According to r2SCAN+SOC, In2PSb (space group P-4m2) (at 3 GPa) has a volume of 23.2 Å³ per atom.

According to r2SCAN+D3(BJ), PbH3BCl5NSi (space group P21/m) has a volume of 21.4 Å³ per atom.

According to N12, In2Al2PSb3 (space group P-4m2) has a volume of 29.0 Å³ per atom.

According to GGA-PBEsol, Ti4Cu3 (space group I4/mmm) has a volume of 14.3 Å³ per atom.

At the r²SCAN level, GaIn3AlN5 (space group R3m) (-1.5% uniaxial strain along [11-20]) shows a volume of 13.6 Å³ per atom.

At the r2SCAN+D3(BJ) level, C2H6N10O2 (space group P-1) (at 3 GPa) shows a volume of 7.8 Å³ per atom. In the lab, C2H6N10O2 (P-1) at ambient pressure shows a volume of 8.73 Å³/atom (153 K, diffraction).

According to r2SCAN+D3(BJ)-ATM, Pd2AlSn (space group P21/c) (-0.8% uniaxial strain along [001]) has a volume of 17.1 Å³ per atom.

According to r²SCAN, ScP (space group P-6m2) (-3% uniaxial strain along [11-20]) has a volume of 19.3 Å³ per atom. In experiments on unstrained ScP (Fm-3m), the volume is 18.74 Å³/atom (diffraction).

At the MACE-MPA-0 (machine-learned potential) level, TaWIr6 (space group P-6m2) shows a volume of 14.9 Å³ per atom.

At the HSE03 level, LaCo2As2 (space group I4/mmm) (remark: doubtful) shows a volume of 17.0 Å³ per atom. Experiment gives it a volume of 17.21 Å³/atom (298 K, diffraction).

At the r2SCAN+rVV10 level, Ti5CuNi2 (space group P42/mmc) shows a volume of 14.1 Å³ per atom.

At the LDA level, double perovskite Ba2CdWO6 (space group Fm-3m) (at 12 GPa) shows a volume of 13.0 Å³ per atom.